Formula  Space group  System  expt.  Method  Remark  Result
CaAg2In  No. 225  at 3 gigapascals  -  r2SCAN meta-GGA  -  calculated energy band gap 0.00 eV
Sr2GeSe4  No. 11  -  Sr2GeSe4 (Ama2): volume 28.70 Å³/atom (diffraction)  r2SCAN meta-GGA  -  volume per atom 28.8 Å3/atom
TiVSeTe3  No. 156  -  -  PBEsol+DMFT  -  largest paramagnetic-state d-shell local moment at long times 0.849 μ_B; maximum short-time (τ = 0) d-shell moment 2.024 μ_B; mass enhancement m*/m 1.757
CaScS2  No. 123  -  -  r2SCAN meta-GGA  -  volume per atom 20.0 Å3/atom
BaPdO3  No. 221  -  -  MACE-MPA-0 (machine-learned potential)  -  volume per atom 14.0 Å3/atom
BiSbIn2O6  No. 31  -1% strain applied along the [001] axis  -  DD-RSH-CAM+SOC  -  calculated minimum direct energy gap 3.629 eV
CoAsS  No. 31  sheared by +1.2% between the [010] and [001] axes  -  CHGNet 0.3.0 (machine-learned potential)  without LO-TO splitting  highest phonon wavenumber at q = 0 (without LO–TO splitting) 247 cm-1
Ta2HfSi2C5  No. 156  -  -  r2SCAN+SOC  -  density of states within about 0.2 eV of the Fermi energy 0.260 states/eV per atom
CaZn2GaAl  Imm2  on the lattice of LaZn2GaAl  -  HSE12+SOC  -  calculated energy band gap 0.00 eV
Au3Sn2In  No. 187  -  -  HSEsol  -  density of states within about 0.2 eV of the Fermi energy 0.275 states/eV per atom
KMnF2Cl2  No. 123  -  -  DFT (PBEsol)  -  magnetization M 0.67 μB per atom
CsNa2BN2  I4/mmm  -  -  DD-r2SCANH  -  calculated minimum direct energy gap 4.833 eV
Ba2Ag2S2Se  No. 12  -  -  HSE06 hybrid DFT  -  softest optical mode frequency at q = 0 (negative if unstable) 43.29 cm-1
Ti3ZnN  No. 194  -  -  DFT (PBEsol)  -  density of states within about 0.2 eV of the Fermi energy 0.398 states/eV per atom; modulus of rigidity (Hill average) 91.23 GPa; polycrystalline Young's modulus (Hill) 226.9 GPa; second-order elastic constant C11 298.7 GPa; second-order elastic constant C12 75.48 GPa; second-order elastic constant C13 65.41 GPa
Rb2NaInF6  No. 87  +1.2% equibiaxial strain in (110)  -  HISS+SOC  -  calculated minimum direct energy gap 8.833 eV
ZnHgSn2P3Sb  No. 1  -  -  HSE06 hybrid DFT  -  calculated minimum direct energy gap 0.598 eV; hole effective mass (harmonic mean over directions) 0.123 m₀
TaNi  No. 129  +1.5% equibiaxial strain in (001)  -  DFT (PBEsol)  -  density of states within about 0.2 eV of the Fermi energy 0.561 states/eV per atom; Fermi velocity averaged over the Fermi surface 4.318 10⁵ m/s; energy relative to the unstrained structure 6.075 meV per atom; average in-plane normal stress (+ tensile, − compressive) 4.549 GPa
Hf2Zr8CuAu  No. 139  -  -  DFT (PBEsol)  -  ΔEf -0.11 eV/atom
W4CuAl5  P4/mmm  -  -  r2SCAN meta-GGA  -  density of states within about 0.2 eV of the Fermi energy 0.546 states/eV per atom
Si5C3SnGe  No. 8  -  -  AM05  -  density of states within about 0.4 eV of the Fermi energy 0.218 states/eV per atom
HP1-SiS2  -  at 2 gigapascals  SiS2 (bulk chain structure of edge-sharing tetrahedra, Ibam) at ambient pressure: highest zone-centre phonon 630 cm⁻¹ (Raman)  r2SCAN+D3(BJ)  without LO-TO splitting  highest phonon wavenumber at q = 0 (without LO–TO splitting) 611 cm-1
MgHgZn2S4  No. 160  (0001) biaxial strain, ε∥ = +2.4%, ε⊥ = 0  -  r2SCAN meta-GGA  -  energy relative to the unstrained structure 11.24 meV per atom; average in-plane normal stress (+ tensile, − compressive) 3.266 GPa
TiTaAl4  No. 38  -  -  HSE06 hybrid DFT  -  volume per atom 15.8 Å3/atom
SnSi5  P3m1  -  -  DFT-LDA  without LO-TO splitting  highest phonon wavenumber at q = 0 (without LO–TO splitting) 494 cm-1